DFT results

HSE06@PBE gives a two-dimensional (2D) nanosheet of ZrPtSSe3 (+1.5% in-plane biaxial strain) a calculated band-gap energy of 1.33 eV. PBE predicts that Pb2AsNbO6 in Amm2, orthorhombic (in the Pb2SbNbO6 lattice) has a calculated band-gap energy of 2.27 eV. PBEsol predicts that SrCaHf2O6 in P4/mmm has a calculated band-gap energy of 3.65 eV. r2SCAN predicts that In4TeSe2S in P3m1 has a calculated band-gap energy of 0.65 eV. HSE06 predicts that a two-dimensional (2D) nanosheet of GaTe has a calculated band-gap energy of 2.11 eV. PBE+D3(BJ) predicts that Al3B5N8 in Imm2 has a calculated band-gap energy of 1.65 eV. HSEsol predicts that Ba2Ca3As2O2 in I4/mmm has a calculated band-gap energy of 1.86 eV. HSE06@PBE gives In2Ba2O5 in Pmm2, orthorhombic a calculated band-gap energy of 1.91 eV. Measurements on In2Ba2O5 (Ima2) find an optical gap of 2.94 eV (at an unstated temperature, by diffuse reflectance spectroscopy, on a polycrystal). LDA gives a two-dimensional (2D) nanosheet of GaAl2In3Se6 (uniaxial strain εxx = +2.25%, x ∥ shortest lattice vector) a calculated band-gap energy of 1.34 eV. PBE predicts that Ag3Cd in P63/mmc (-1.5% uniaxial strain along [0001]) has a calculated band-gap energy of 0.00 eV. PBE gives SnCr3N in R-3m, rhombohedral ((11-20)-plane biaxial strain: -3%, cell clamped out of plane) a calculated band-gap energy of 0.00 eV. RPBE gives NbTa2CN2 in Pm, monoclinic ((100) plane strained biaxially by +3%) a calculated band-gap energy of 0.00 eV.